With revPBE, we obtain for orthorhombic CuNiCl4 (space group #65) (in the CuFeCl4 lattice) a net magnetization of 0.17 μB per atom.

With DFT (PBE), we obtain for monoclinic KFeCr2O8 (space group #12) ((001)-plane biaxial strain: +2%) a harmonic mean of the directional hole effective masses of 2.995 mₑ, a largest atomic spin magnetic moment of 3.893 Bohr magnetons, an energy relative to the unstrained structure of 2.782 meV/atom and a ⟨σ∥⟩ (tension positive) of 1.532 GPa.

With AM05, we obtain for monoclinic Zn3CdSn2O8 (space group #6) (-2.4% [001] uniaxial strain) a conduction-band effective mass of 0.16 mₑ.

With DFT (PBEsol), we obtain for orthorhombic TiPtSi (space group #62) a density ρ of 10.32 g cm⁻³, a mean NN distance of 2.463 Å, a lattice parameter a of 6.303 Å, a b-axis length of 3.778 Å, a unit cell dimension c of 7.327 Å and an average Ti-site bond length (15 nearest neighbors) of 2.934 Å. As measured, it has a = 6.335, b = 3.801, c = 7.336 Å (powder XRD, on the paper's own axes).

With DFT (PBEsol), we obtain for trigonal ordered InP0.5As0.5 (space group #156) (ordered, space group P3m1, 33% unlike pairs) a density ρ of 5.228 g cm⁻³, a mean NN distance of 2.569 Å, a lattice parameter a of 4.223 Å and a unit cell dimension c of 20.70 Å.

With DFT (PBE), we obtain for orthorhombic Ta2O5 (tantalum(V) oxide) (space group #65) ((100)-plane biaxial strain: +2%) an energy relative to the unstrained structure of 15.53 meV/atom and a ⟨σ∥⟩ (tension positive) of 8.733 GPa.

With r2SCAN meta-GGA, we obtain for hexagonal CsMgI3 (cesium magnesium triiodide) (space group #194) a density ρ of 4.255 g cm⁻³, a mean NN distance of 3.170 Å, a lattice parameter a of 8.298 Å, a unit cell dimension c of 7.039 Å and an average Mg-site bond length (6 nearest neighbors) of 2.925 Å.

Calculations on CoNi2Cu3Sn2 (space group Pm) (+3% uniaxial strain along [100], other dimensions held) with DFT (PBEsol) yield a near-Fermi-level density of states (DOS, window half-width ≈ 0.2 eV) of 0.624 states/eV per atom, an energy relative to the unstrained structure of 6.862 meV/atom and a uniaxial stress σ (positive in tension) of 5.619 GPa.

Calculations on rhombohedral InSbNi2O6 (space group #146) with DFT (PBEsol) yield a largest atomic spin magnetic moment of 1.386 Bohr magnetons. Experimentally, it has an ordered moment of 1.89 μB (for Ni, at 1.7 K, by neutron diffraction, on a powder).

With r2SCAN meta-GGA, we obtain for CdI2-type magnesium dibromide ((0001)-plane biaxial strain: -1%) a computed band-gap energy of 5.24 eV. Measurements on unstrained MgBr2 (P-3m1) find a band gap of 8.2 eV.

With DFT (PBEsol), we obtain for a nanosheet of Ge2Sb2S5 (in the Ge2Al2S5 lattice) a near-Fermi-level density of states (DOS, window half-width ≈ 0.2 eV) of 0.100 states/eV per atom.

Calculations on GaAlN2 (space group P3m1) with PW91 yield a θD from the mean sound velocity of 717.9 K.

With r2SCAN meta-GGA, we obtain for a sheet of GeSb2Se4 (+2% uniaxial strain in its plane, at right angles to a shortest lattice vector, other dimensions held) (remark: doubtful) an E_vac − E_CBM of 4.85 eV.

Calculations on rhombohedral TiHfCN (space group #160) with rSCAN yield a computed band-gap energy of 0.00 eV.

Calculations on tetragonal Ti2TaNbRu4 (space group #123) (ε = +2% along [110], all other strain components zero) with r2SCAN meta-GGA yield an energy relative to the unstrained structure of 5.709 meV/atom and a uniaxial stress σ (positive in tension) of 6.097 GPa.

With SevenNet-l3i5 (machine-learned potential), we obtain for tetragonal PbLaAlO4 (space group #107) a Voigt–Reuss–Hill shear modulus of 46.87 GPa, a VRH Young's modulus of 126.4 GPa, a stiffness matrix element C11 of 220.8 GPa, a stiffness matrix element C12 of 94.14 GPa, a stiffness matrix element C13 of 112.7 GPa and a stiffness matrix element C33 of 175.8 GPa.

Calculations on HfZr3Ti2N6 (space group Amm2) with MACE-MPA-0 (machine-learned potential) yield a wavenumber of the lowest-lying optical phonon at the Brillouin zone centre (negative if imaginary) of 114.1 cm-1.

With DFT (PBEsol), we obtain for tetragonal ordered GaAs0.8Sb0.2 (space group #119) a cell volume per atom of 23.8 A^3/atom.

With PET-OMAD-S (machine-learned potential), we obtain for tetragonal CsHgIBr2 (space group #123) a bulk modulus K of 25 GPa.

Calculations on Mn2PdZn (space group P4/mmm) with SevenNet-0 (machine-learned potential) yield a bulk modulus K of 98 GPa.

With PBE+D3(BJ), we obtain for trigonal SnSSe (space group #156) a Voigt–Reuss–Hill shear modulus of 22.06 GPa, a VRH Young's modulus of 54.67 GPa, a stiffness matrix element C11 of 114.0 GPa, a stiffness matrix element C12 of 31.05 GPa and a stiffness matrix element C13 of 14.09 GPa.

Calculations on CdZnAl4O8 (space group F-43m) with optB88-vdW yield a conduction-band effective mass of 0.31 mₑ.

Calculations on orthorhombic Ti2NbVO8 (space group #35) (+1.2% [010] uniaxial strain) with DFT (PBE) (remark: doubtful: the average over energy may be far from the value at the Fermi level itself, and can even change the other way) yield a near-Fermi-level density of states (DOS, window half-width ≈ 0.4 eV) of 0.371 states/eV per atom and a spin polarization ratio near the Fermi energy of 81.32 %.

Calculations on a nanosheet of WNbS3Se (uniaxial strain of -1.5% in the sheet plane, transverse to the shortest primitive vector) with r2SCAN meta-GGA yield a computed band-gap energy of 0.00 eV.